DFT results

1. Cs2AgInBr3Cl3 (Fmm2): DFT (PBEsol) a-axis length 10.43 Å, b-axis lattice constant 10.87 Å, c 10.68 Å, ρ 4.580 g/cm3, mean nearest-neighbor separation 2.831 Å
2. Al4P2AsSb (Pmm2), +3% uniaxial strain along [001]: DFT (PBEsol) a-axis length 3.987 Å, b-axis lattice constant 7.983 Å, c 5.852 Å, ρ 3.268 g/cm3, mean nearest-neighbor separation 2.443 Å, shortest Al nearest-neighbour distance 2.412 Å
3. HfNbSeSTe2, two-dimensional crystal, +2.4% uniaxial strain in its plane, at right angles to a shortest lattice vector: DFT (PBEsol) a-axis length 7.131 Å, b-axis lattice constant 12.77 Å, mean nearest-neighbor separation 2.630 Å, height difference Δz between the highest and lowest atoms 3.823 Å, shortest Hf nearest-neighbour distance 2.529 Å, longest Hf–X distance (X = first-shell neighbor) 2.844 Å
4. CdZn3S2Te2 (P-4m2), -1.6% biaxial strain in the (001) plane: DFT (PBE) a-axis length 4.120 Å, c 12.07 Å, ρ 5.090 g/cm3, mean nearest-neighbor separation 2.513 Å, shortest S nearest-neighbour distance 2.407 Å, longest S–X distance (X = first-shell neighbor) 2.415 Å
5. BaSrPt10 (P6/mmm), -1% biaxial strain in the (0001) plane: DFT (PBE) a-axis length 5.482 Å, c 8.834 Å, ρ 15.71 g/cm3, mean nearest-neighbor separation 2.787 Å, shortest Ba nearest-neighbour distance 3.165 Å, longest Ba–X distance (X = first-shell neighbor) 3.527 Å
6. TiO2(B) (C2/m): DFT (PBE) a-axis length 12.29 Å, b-axis lattice constant 3.760 Å, c 6.626 Å, ρ 3.624 g/cm3, mean nearest-neighbor separation 1.864 Å, conventional unit cell angle β 107.0 °; vs observed: a = 12.179, b = 3.741, c = 6.525 Å (powder, diffraction, on the paper's own axes), density = 3.73 g/cm³ (TiO2(B), monoclinic)
7. Si5C4Ge (Cm), -0.5% uniaxial strain along [100]: DFT (PBEsol) a-axis length 10.73 Å, b-axis lattice constant 3.161 Å, c 8.022 Å, ρ 3.638 g/cm3, mean nearest-neighbor separation 1.939 Å, shortest Si nearest-neighbour distance 1.884 Å
8. Hg11Ga4P4Cl16 (C2/m): DFT-LDA a-axis length 12.65 Å, b-axis lattice constant 7.001 Å, c 21.76 Å, ρ 5.497 g/cm3, mean nearest-neighbor separation 2.259 Å, conventional unit cell angle β 94.94 °; vs observed: a = 12.762, b = 7.353, c = 22.04 Å (293 K, X-ray diffraction, on the paper's own axes)
9. Na2LiNiO3 (P42/mnm): PBE+U a-axis length 8.885 Å, c 4.462 Å
10. Hf3Si3N8 (R3): DFT (PBE) a-axis length 9.250 Å, c 6.713 Å, ρ 7.328 g/cm3, mean nearest-neighbor separation 1.808 Å, shortest Hf nearest-neighbour distance 1.969 Å, longest Hf–X distance (X = first-shell neighbor) 2.212 Å
11. IrCo (R-3m): DFT (PBEsol) a-axis length 2.635 Å, c 12.42 Å, ρ 16.76 g/cm3, mean nearest-neighbor separation 2.568 Å
12. Li2NbBiO6 (R3), +2% biaxial strain in the (0001) plane: DFT (PBEsol) a-axis length 5.493 Å, c 30.54 Å, ρ 5.141 g/cm3, mean nearest-neighbor separation 1.964 Å, shortest O nearest-neighbour distance 1.848 Å, longest O–X distance (X = first-shell neighbor) 2.332 Å
13. La2AuGe3Si3 (Amm2), at 1 GPa: DFT (PBEsol) a-axis length 4.149 Å, b-axis lattice constant 4.036 Å, c 22.33 Å, ρ 6.900 g/cm3, mean nearest-neighbor separation 2.571 Å
14. ScGaAl2P4 (P4/mmm), +3% biaxial strain in the (001) plane: r2SCAN meta-GGA a-axis length 3.751 Å, c 10.09 Å, ρ 3.422 g/cm3, mean nearest-neighbor separation 2.491 Å, shortest Sc nearest-neighbour distance 2.624 Å, longest Sc–X distance (X = first-shell neighbor) 2.652 Å
15. Cd2SSe (P3m1), +1.5% biaxial strain in the (0001) plane: DFT (PBEsol) a-axis length 4.278 Å, c 6.792 Å, ρ 5.179 g/cm3, mean nearest-neighbor separation 2.567 Å, shortest Cd nearest-neighbour distance 2.536 Å, longest Cd–X distance (X = first-shell neighbor) 2.651 Å
16. TiSi6C7 (R3m), +0.75% uniaxial strain along [0001]: DFT (PBEsol) a-axis length 3.101 Å, c 54.24 Å, ρ 3.314 g/cm3, mean nearest-neighbor separation 1.900 Å, shortest C nearest-neighbour distance 1.887 Å, longest C–X distance (X = first-shell neighbor) 2.070 Å
17. A15 Nb3Ge (Pm-3n): DFT (PBE) a-axis length 5.163 Å, ρ 8.478 g/cm3, mean nearest-neighbor separation 2.658 Å; vs observed: a = 5.17 Å (A15, prepared from the melt, probably Ge-deficient), density = 8.47 g/cm³ (β-W type, X-ray density)
18. wolframite-type MgWO4 (P2/c), -2% biaxial strain in the (010) plane: r2SCAN meta-GGA a-axis length 4.587 Å, b-axis lattice constant 5.786 Å, c 4.838 Å, ρ 7.040 g/cm3, mean nearest-neighbor separation 1.869 Å, shortest O nearest-neighbour distance 1.797 Å; vs observed: MgWO4 (wolframite, P2/c): a = 4.689, b = 5.675, c = 4.928 Å (powder x-ray diffraction, on the paper's own axes); unstrained MgWO4 (P2/c): density = 6.89 g/cm³
19. Li4BaN2 (I41/amd), -0.5% biaxial strain in the (110) plane: DFT (PBEsol) a-axis length 3.833 Å, c 27.89 Å, ρ 3.130 g/cm3, mean nearest-neighbor separation 2.088 Å, shortest Li nearest-neighbour distance 1.921 Å, longest Li–X distance (X = first-shell neighbor) 2.248 Å
20. Al7PAs6 (Imm2), -0.5% biaxial strain in the (001) plane: DFT (PBE) a-axis length 4.015 Å, b-axis lattice constant 28.09 Å, c 5.725 Å, ρ 3.443 g/cm3, mean nearest-neighbor separation 2.452 Å, shortest As nearest-neighbour distance 2.470 Å
21. InGaNAs (P3m1): DFT (PBEsol) a-axis length 3.746 Å, c 6.187 Å, ρ 6.039 g/cm3, mean nearest-neighbor separation 2.131 Å, shortest As nearest-neighbour distance 2.383 Å, longest As–X distance (X = first-shell neighbor) 2.641 Å
22. Mo2S2SeTe (P3m1): rVV10 a-axis length 3.343 Å, c 13.08 Å, ρ 6.069 g/cm3, mean nearest-neighbor separation 2.521 Å, shortest Se nearest-neighbour distance 2.574 Å, longest Se–X distance (X = first-shell neighbor) 2.574 Å
23. InAlP2 (P-4m2), +0.8% biaxial strain in the (001) plane: DFT (PBE) a-axis length 4.075 Å, c 5.679 Å, ρ 3.587 g/cm3, mean nearest-neighbor separation 2.449 Å, shortest P nearest-neighbour distance 2.412 Å, longest P–X distance (X = first-shell neighbor) 2.559 Å
24. CoNiCu (I4mm), -1% uniaxial strain along [110]: DFT (PBEsol) a-axis length 2.457 Å, c 10.62 Å, ρ 9.386 g/cm3, mean nearest-neighbor separation 2.421 Å, shortest Cu nearest-neighbour distance 2.457 Å, longest Cu–X distance (X = first-shell neighbor) 2.528 Å